Simulation summary

Formula  Symmetry  Case  Theory  Result  expt.
YMn6AlSi5  P4mm  -  DFT (r2SCAN)  V/N 13.7 Å³/atom  -
LiReO2F4  C2221  -  DFT (r2SCAN)  formation energy per atom -2.40 eV atom⁻¹  -
CsIClF3  Immm, no. 71  -  r2SCAN+rVV10  total magnetic moment per atom 0.00 μB per atom  -
RaLiAs  P63/mmc, no. 194  -  hybrid DFT (HSE06)  calculated band gap 1.30 eV  -
PdTe2Cl6  P-1, no. 2  -  HSE06 with spin-orbit coupling  HSE06 direct–fundamental gap difference including SOC 0.61 eV; E_g(HSE06) − E_g(HSE06+SOC) 0.00 eV  -
Ca3SbBr6  P-3m1, no. 164  -  r2SCAN+rVV10  calculated band gap 1.66 eV  -
CsBSe3  Cc, no. 9  -  r2SCAN+rVV10  calculated band gap 1.95 eV  -
H4POCl  P1, no. 1  -  hybrid DFT (HSE06)  calculated band gap 5.14 eV  -
BeRuCoNb  F-43m, no. 216  -  DFT (r2SCAN)  total magnetic moment per atom 0.00 μB per atom  -
WOsPt  Pnma  wavelength: 633, thickness: 10  r2SCAN, from the optical spectrum  ω_p,intra 2.92 eV  -
SiPN3  P21, no. 4  -  AFQMC on cohesion (with the RPA's size correction)  cohesive energy from auxiliary-field quantum Monte Carlo 5.35 eV atom⁻¹; proportion of the cohesion energy arising from correlation effects 44 %  -
Bi2Eu  Cmcm, no. 63  -  DFT (r2SCAN)  largest atom-resolved magnetic moment 6.88 Bohr magnetons; net magnetization 0.00 T; magnitude of the spin polarization at the Fermi level 0.0 %; energetic preference for ferromagnetism over the lowest-lying alternative ordering -10 meV per magnetic atom  -
VCr3O6  R3, no. 146  -  r2SCANh  E_g (r2SCANh) 2.06 eV; r²SCANh direct–fundamental gap difference 0.01 eV  -
MoCaO3  Pnma, no. 62  -  a study of an altermagnet's splitting in HSE06 (with r2SCAN+U's k-mesh correction)  average altermagnetic spin splitting (HSE06) 0.007 eV  -
BeSiP2  I-42d, no. 122  -  DFT (PBE)  total magnetic moment per atom 0.00 μB per atom  -
Hg2Ag2BaS4  P4/nbm, no. 125  -  r2SCAN+rVV10  ρ_calc 5.91 g/cm³; ΔE vs. competing phases 41 meV atom⁻¹; E_coh 3.16 eV atom⁻¹  -
Ga3PtMn4  P4/mmm, no. 123  -  DFT (r2SCAN)  total magnetic moment per atom 0.00 μB per atom  -
U5Si2B4  Immm  -  DFT (r2SCAN)  ρ_calc 13.33 g/cm³; E_coh 5.95 eV atom⁻¹; DOS at the Fermi level 1.146 per eV per atom  -
MgSe2  Pnnm, no. 58  -  derived from G0W0 from HSE06  E_g(G0W0) − E_g(HSE06) 0.76 eV  -
Nb2BP  P63/mmc, no. 194  -  DFT (r2SCAN)  shear elastic modulus 144 GPa; modulus of elasticity 353 GPa  -
Cs2CuSb  Cmcm  -  HSEsol  calculated band gap 1.83 eV  -
MnCl2  Pnnm  -  hybrid DFT (HSE06)  calculated direct band gap 4.84 eV; ρ_calc 3.05 g/cm³  MnCl2 (hexagonal, R-3m): density 2.98 g/cm³ (298 K)
RuBaO3  Cmcm, no. 63  -  r2SCAN+rVV10  ρ_calc 7.19 g/cm³; ΔE vs. competing phases 119 meV atom⁻¹; E_coh 5.49 eV atom⁻¹  -
LiBF4  I-4, no. 82  -  r2SCAN0  total magnetic moment per atom 0.00 μB per atom  -
GaLa3  P63/mmc, no. 194  -  DFT (r2SCAN)  ρ_calc 6.72 g/cm³; ΔE vs. competing phases 23 meV atom⁻¹; E_coh 4.01 eV atom⁻¹; DOS at the Fermi level 1.13 per eV per atom  -
ZnBaSi2O6  I4/m, no. 87  -  DFT (PBE)  total magnetic moment per atom 0.00 μB per atom  -
ZnBiO2I  P4mm, no. 99  -  hybrid DFT (HSE06)  calculated direct band gap 3.31 eV  -
Rh4Mn2TiSb3  Imm2, no. 44  -  r2SCAN+rVV10  largest atom-resolved magnetic moment 4.09 Bohr magnetons; net magnetization 0.61 T; magnitude of the spin polarization at the Fermi level 80 %; energetic preference for ferromagnetism over the lowest-lying alternative ordering 65.4 meV per magnetic atom  -
NiGeO3  R3c, no. 161  -  r2SCAN+U  V/N 9.4 Å³/atom  -
AlBeNaP2  P2/m, no. 10  -  hybrid DFT (HSE06)  formation energy per atom -0.62 eV atom⁻¹  -
CsCl-type SrO  -  -  DFT (PBE)  V/N 15.4 Å³/atom  SrO (Fm-3m): volume 14.99 Å³/atom (diffraction)
BeB2  F-43m, no. 216  -  DFT (PBE)  formation energy per atom -0.01 eV atom⁻¹  BeB2 (phase not stated): formation enthalpy -15.5 kcal/mol (298 K)